{"compound": "CrAsS4", "space_group": "C2/m", "system": "C2 before optimization", "method": "CAM-B3LYP", "largest on-site spin moment [μ_B]": 2.906}
{"compound": "BaCu3O4", "space_group": "Cmmm", "method": "PBEsol+SOC", "remark": "doubtful", "largest on-site spin moment [μ_B]": 0.221}
{"compound": "HfVO4", "space_group": "C2/m", "system": "ε_biax = +2.4% in the (001) plane", "method": "HSE06", "largest on-site spin moment [μ_B]": 1.020, "strain-induced change in total energy [meV/atom]": 13.54, "average in-plane stress (σ_xx + σ_yy)/2 (tensile > 0) [GPa]": 6.991}
{"compound": "La2FeCoO6", "space_group": "R-3", "method": "LDA", "largest on-site spin moment [μ_B]": 3.346}
{"compound": "MoCo2Al", "space_group": "Fm-3m", "system": "↑↓↑↓ spin order", "method": "WC", "largest on-site spin moment [μ_B]": 0.891, "energy relative to the state initialized with parallel spins [meV per Co atom]": 39.40}
{"compound": "RaMoF6", "space_group": "R-3m", "system": "+2% biaxial strain in the (11-20) plane, other dimensions held", "method": "mBEEF", "largest on-site spin moment [μ_B]": 1.739}
{"compound": "Ca2CrO3Br", "space_group": "P4/nmm", "method": "HSE06+D3(BJ)", "remark": "not the ground state", "largest on-site spin moment [μ_B]": 2.497}
{"compound": "Fe3Au5", "space_group": "Cmmm", "method": "r2SCAN", "remark": "doubtful", "largest on-site spin moment [μ_B]": 3.228}
{"compound": "InFeGaF6", "space_group": "C2", "system": "90° spiral spin structure", "method": "PBEsol", "largest on-site spin moment [μ_B]": 3.384, "ΔE vs. the FM-start solution [meV per Fe atom]": 0.536}
{"compound": "BaReF6", "space_group": "R-3m", "method": "TM", "largest on-site spin moment [μ_B]": 2.474}
{"compound": "Li4IrO4", "space_group": "I4/m", "method": "PBEsol+SOC", "remark": "not the ground state", "largest on-site spin moment [μ_B]": 1.497, "highest atom-resolved orbital moment m_L in absolute value [μ_B]": 0.088}
{"compound": "La2NiSnO6", "space_group": "P4/mmm", "system": "at 1.5 GPa", "method": "r2SCAN", "largest on-site spin moment [μ_B]": 1.673}
{"compound": "Sr3NiO4", "space_group": "Pm-3m", "method": "AM05+U", "remark": "not the ground state", "largest on-site spin moment [μ_B]": 1.741, "Voigt-Reuss-Hill Poisson ratio ν_VRH": 0.242, "polycrystalline longitudinal sound velocity [km/s]": 5.899, "v_t (polycrystal) [km/s]": 3.440, "Debye temperature from elastic constants [K]": 456.8}
{"compound": "Rb2LiCrI6", "space_group": "P-3m1", "system": "ε_biax = -0.75% in the (0001) plane", "method": "HSE06", "largest on-site spin moment [μ_B]": 3.160}
{"compound": "NiO", "space_group": "I4/mmm", "system": "spins 120° spiral", "method": "rev-vdW-DF2", "largest on-site spin moment [μ_B]": 1.330, "relative energy E_rel (ferromagnetic start = 0) [meV per Ni atom]": -185.1, "experiment": "NiO (rocksalt (cubic), antiferromagnetic, Fm-3m): ordered moment = 1.77 μB (for Ni)"}
{"compound": "Sc3CoPt2", "space_group": "P4/mmm", "system": "+0.75% biaxial strain in the (001) plane", "method": "LDA", "remark": "doubtful", "largest on-site spin moment [μ_B]": 0.121}
{"compound": "NiGaF6", "space_group": "R-3", "system": "magnetic moments reversed on every other (10-11) plane", "method": "HSE06", "largest on-site spin moment [μ_B]": 0.894}
{"compound": "USSe", "space_group": "Pnma", "method": "HSE06", "largest on-site spin moment [μ_B]": 1.911}
{"compound": "TiBrI2", "space_group": "Ama2", "method": "M06-SX", "largest on-site spin moment [μ_B]": 0.954}
{"compound": "CdMn3Se2Te2", "space_group": "R3m", "system": "fixed CdZn3Se2Te2 cell", "method": "r2SCAN", "largest on-site spin moment [μ_B]": 4.507}
{"compound": "SrCo2O3", "space_group": "Cmmm", "method": "BEEF-vdW", "remark": "doubtful", "largest on-site spin moment [μ_B]": 1.280}
{"compound": "MoBiF6", "space_group": "R-3", "method": "MGGAC", "largest on-site spin moment [μ_B]": 2.612}
{"compound": "VTiMoS6", "space_group": "P3m1", "method": "HSEsol", "largest on-site spin moment [μ_B]": 1.116}
{"compound": "NbCoSi", "space_group": "F-43m", "system": "on the lattice of MoCoSi", "method": "r2SCAN", "largest on-site spin moment [μ_B]": 0.000}